Computed values

Pt8Li (I4/mmm) by MACE-MPA-0 (machine-learned potential) → V/N 15.2 Å³ per atom
ThCr2Si2-type BaPd2As2, pressurized to 4.5 GPa by PET-OMAD-S (machine-learned potential) (remark: without LO-TO splitting) → highest phonon wavenumber at q = 0 (without LO–TO splitting) 203 cm⁻¹
C10H10Cl4N2Pt (C2/m) by r2SCAN+D3(BJ) → theoretical bandgap energy 0.97 eV
HfSn3O8 (C222) by WC (remark: doubtful: it includes the strain energy of another functional's geometry) → formation enthalpy -2.02 eV atom⁻¹
TiMo3S2Te6 (P3m1) by HSE06 hybrid DFT (remark: doubtful: it includes the strain energy of another functional's geometry) → formation enthalpy -0.49 eV atom⁻¹
Rb2SiH5F (I4mm) by DFT (PBEsol) → lowest zone-center optical phonon frequency (negative if imaginary) 77.99 cm⁻¹
lithium metasilicate (Cmc21), +1.2% axial strain in the [010] direction by AM05 → energy difference ΔE with respect to the unstrained lattice 0.446 meV atom⁻¹, longitudinal stress in uniaxial tension (+) or compression (−) 1.167 GPa
IrNi5 (C2/m), +1.6% uniaxial deformation along [001], cell otherwise fixed by DFT (PBEsol) → ⟨dNN⟩ 2.493 Å, shortest Ir–X distance (X in the first shell) 2.502 Å, distance from Ir to its farthest first-shell neighbor 2.543 Å
YAuZn4 (F-43m) by DFT (PBEsol) → reflectivity R(λ = 589 nm) 67.26 %, index of refraction at 589 nm 2.621, k (589 nm) 4.348, index of refraction at 193 nm 0.938, k (193 nm) 2.115
germanium disulfide (P41212) by HSE06 hybrid DFT → V/N 24.3 Å³ per atom; vs experiment: GeS2 (I-42d): volume = 22.88 Å³/atom (diffraction)
Cu12Zn3Sn (P4/mmm), pressurized to 8 GPa by r2SCAN meta-GGA → N(E) within ~0.4 eV of EF 0.260 states/eV per atom
Ti2CoCuAl4 (R-3m), biaxial ε∥ = +0.5%, (11-20) plane by r2SCAN meta-GGA → unit-cell parameter c 20.82 Å, mass density 4.807 g cm⁻³, ⟨dNN⟩ 2.515 Å, shortest Cu–X distance (X in the first shell) 2.708 Å, distance from Cu to its farthest first-shell neighbor 2.918 Å, out-of-plane strain normal to (11-20) -0.675 %
Ni2ZrSnO6 (R3), antiferromagnetic order between adjacent (0001) planes by r2SCAN meta-GGA → V/N 11.2 Å³ per atom
SnZn3 (Pm-3m) by HSE06 hybrid DFT → N(E) within ~0.2 eV of EF 0.339 states/eV per atom
TeBi2 (P-3m1), pressurized to 1 GPa by r2SCAN+D3(BJ) → V/N 34.1 Å³ per atom
LaNbB4 (P6/mmm) by TM → formation enthalpy -0.67 eV atom⁻¹
CrZnO2 (R-3m), with the lattice vectors of MoZnO2 by DFT (PBEsol) → magnetic moment 0.59 μB per atom
Cd2HgZnS4 (Pm) by r2SCAN meta-GGA → V/N 24.0 Å³ per atom
MnRhCoGe (F-43m), -1% axial strain in the [111] direction by HSE06 hybrid DFT → theoretical bandgap energy 0.00 eV
PbBi2Te2Se2 (P2/m) by r2SCAN+rVV10 → me* 0.25 mₑ
NaLaZr2O6 (P4/mmm) by SCAN → theoretical bandgap energy 3.69 eV
FeNi (P4/mmm), on the lattice of FePt by DFT (PBEsol) → N(E) within ~0.2 eV of EF 0.872 states/eV per atom, average electron speed at the Fermi level 3.890 10⁵ m/s, spin polarization P close to the Fermi level -61.22 %, maximum local spin moment 2.873 Bohr magnetons, spin-orbit-induced magnetic anisotropy energy (positive for an easy axis) 0.037 meV atom⁻¹, magnetocrystalline anisotropy energy per unit volume (positive values favor an easy axis) 0.440 MJ/m³; vs experiment: unstrained Fe0.5Ni0.5 (alloy, Fm-3m): ordered moment = 2.6 μB (for Fe, neutron diffraction and magnetometry); unstrained FeNi (L1_0, P4/mmm): magnetic anisotropy constant = 1.3 MJ/m³ (uniaxial Ku, partially ordered, order parameter 0.4)
SrLa2SnO6 (R-3) by r2SCAN meta-GGA → me* 0.52 mₑ
B1 beryllium oxide by DFT (PBEsol) → structural energy difference relative to the P42/mnm form 406.6 meV atom⁻¹
D019 WIr3 by DFT-LDA → N(E) within ~0.2 eV of EF 0.541 states/eV per atom
Pd4In3Sb (Cmmm) by DFT (PBEsol) → V/N 19.2 Å³ per atom
FePt3Ni8 (P2/m), biaxial ε∥ = +3%, (100) plane by DFT (PBEsol) → lattice constant a 5.036 Å, unit cell dimension b 3.714 Å, unit-cell parameter c 8.023 Å, mass density 12.71 g cm⁻³, ⟨dNN⟩ 2.515 Å, shortest Pt–X distance (X in the first shell) 2.514 Å
hexagonal diamond silicon (P63/mmc) by DFT-LDA → theoretical Eg^dir 0.984 eV; vs experiment: Si (Fd-3m): smallest direct gap = 3.38 eV (298 K, approximate, transition at zone centre, electromodulation reflectance)
Ca4RhSn3 (Pmm2) by r2SCAN meta-GGA → formation enthalpy -0.65 eV atom⁻¹
TaZnAl2 (I4/mmm) by HSE12s → theoretical bandgap energy 0.00 eV
Li4Sr4Bi3Sb (I4mm), +1.5% axial strain in the [100] direction by HSE06 hybrid DFT → theoretical Eg^dir 1.200 eV, hole effective mass (harmonic mean over directions) 0.210 mₑ, energy difference ΔE with respect to the unstrained lattice 1.139 meV atom⁻¹, longitudinal stress in uniaxial tension (+) or compression (−) 0.827 GPa
In3LaAs2 (P-3m1) by PET-MAD-S 1.6 (machine-learned potential) (remark: without LO-TO splitting) → highest phonon wavenumber at q = 0 (without LO–TO splitting) 135 cm⁻¹